With DFT (PBE), we obtain for Sr2RuSnO6 (Fm-3m) a net magnetization of 0.20 μB/atom.

With PBE+U, we obtain for EuCo8P5 (Pmmn) a net magnetization of 0.51 μB/atom.

Calculations on wolframite nickel tungstate (+2% uniaxial strain parallel to [100]) with DFT (PBEsol) (remark: not the ground state) yield a net magnetization of 0.33 μB/atom.

Calculations on MnFeNi2P2 (Pmn2_1) (+2% biaxial strain parallel to (001)) with DFT (PBEsol) yield a net magnetization of 0.51 μB/atom.

Calculations on rocksalt nickel(II) oxide (+2% biaxial strain parallel to (001)) with DFT (PBEsol) (remark: not the ground state) yield a net magnetization of 0.61 μB/atom.

With DFT (PBE), we obtain for Y10FeIn3 (P6_3/mmc) a net magnetization of 0.00 μB/atom.

Calculations on RbFeF4 (rubidium tetrafluoroferrate(III)) (P4/mmm) with r2SCAN meta-GGA yield a net magnetization of 0.00 μB/atom.

With BLYP, we obtain for FeNi (R-3m) a net magnetization of 1.56 μB/atom. Experiment gives Fe0.5Ni0.5 (alloy, Fm-3m) a saturation moment per atom of 1.65 μB (magnetisation).

With SCAN, we obtain for Mn2PtNi9 (P4/mmm) a net magnetization of 1.16 μB/atom.

Calculations on HfNbTi2O8 (Cmm2) (applied [100]–[001] shear of +4.5%) with PBE+U yield a net magnetization of 0.00 μB/atom.

Calculations on Co (Fm-3m) with r2SCAN meta-GGA yield a net magnetization of 1.85 μB/atom. In the lab, it shows a saturation moment per atom of 1.8 μB (fcc).

With PBE+U, we obtain for Co4TlGaO7 (P6_3/mmc) a net magnetization of 0.00 μB/atom.